When rhombohedral ZnSiN₂ (11-20) (space group R3m) (9.2-Å-thick slab) is calculated with HSE06@PBE, the electron affinity (EA) is 3.8 eV.
We ran DFT (LDA) on a sheet of ZrSnS4 (space group P2/m) (1 layer) and found that its electron affinity (EA) is 6.6 eV.
We ran HSE06@PBE on an ultrathin sheet of hexagonal MoTe₂ (2-layer stack) and found that its electron affinity (EA) is 3.5 eV. Measurements on MoTe2 (P63/mmc) find an electron affinity of 4.14 eV (film, 5.6 nm, UPS valence edge combined with the Tauc gap).
We ran DFT (LDA) on an ultrathin sheet of InGaSSe (remark: doubtful) and found that its electron affinity (EA) is 4.5 eV.